Calculated properties

## γ-TiCu (P4/nmm)
DFT-PBEsol results
ΔEf: -0.14 eV atom⁻¹
experiment: formation enthalpy -22.2 kJ/mol (powder, calorimetry)

## In (I4/mmm), (100) surface, 13.4 Å film
DFT (LDA) results
N(E) within ~0.2 eV of EF: 0.540 states/eV per atom

## RuPdGeSi (P21), (100) surface, 9.6 Å film
DFT-PBEsol results
surface energy σ: 1.56 J m⁻²

## Bi2Sb2S3Te3 (Cm)
r²SCAN+D3(BJ) results
electron effective mass m*: 0.17 m0

## InSn (C2/m), (010) surface, 4.9 Å film
optB88-vdW results
remark: doubtful: it includes the strain energy of another functional's geometry
surface energy σ: 0.39 J m⁻²

## (11-20) In2GaAlO6 surface (R-3), 5.3 Å thick film
HSE06@PBE results
ionization potential (IP): 7.63 eV

## chalcopyrite AgGaSe2 (I-42d)
HSE06@PBE results
computed band-gap energy: 1.30 eV
experiment: band gap 1.83 eV (direct)

## ordered W0.6Mo0.4N (P-6m2)
DFT-PBEsol results
N(E) within ~0.4 eV of EF: 0.528 states/eV per atom

## NbWSe4 (P-6m2), neutral Nb-on-W antisite, supercell size: 24 atoms
r²SCAN+D3(BJ) results
avg. 1NN radial relaxation around the defect (+ outward, − inward): 0.032 Å
maximum change in position of a host atom: 0.032 Å

## ordered W0.5Mo0.5Se2 (Pmmn), nanosheet, 1L
rev-vdW-DF2 results
EA: 3.91 eV

## (001) face-centered cubic Al surface, 18.1 Å thick film
DFT (LDA) results
surface energy σ: 1.15 J m⁻²
experiment: Al (Fm-3m): mean surface energy 1.14 J/m² (in ultra high vacuum or helium)

## HfFePb (P-62m)
DFT-PBE results
net magnetic moment μ: 0.42 Bohr magnetons per atom